DFT results

[r²SCAN] Cu3Ag (I4/mmm): electronic DOS in a window of about ±0.2 eV centered on the Fermi energy = 0.278 states/eV per atom, average band velocity magnitude at EF = 11.52 10⁵ m/s, free-carrier plasma energy averaged over all directions = 9.020 eV, free-carrier plasma energy in the ab plane = 8.944 eV, c-axis Drude plasma frequency = 9.170 eV, product of resistivity and electron mean free path, averaged over directions = 7.351 10⁻¹⁶ Ω m²
[HSE06] BaS3 (P-42_1m), on the lattice of BaSe3: calculated minimum direct energy gap = 2.384 eV; vs lab value: BaS3 (P-421m): optical gap = 2.6 eV (give or take 0.1, at room temperature, from a Tauc plot of transmittance, on a polycrystalline film)
[AM05] Ni2AuIn (P4/mmm): electronic DOS in a window of about ±0.2 eV centered on the Fermi energy = 0.338 states/eV per atom
[PET-OMAD-S (machine-learned potential)] WGe2 (I4/mmm): highest Γ-point phonon frequency of the simulation cell = 260.1 cm⁻¹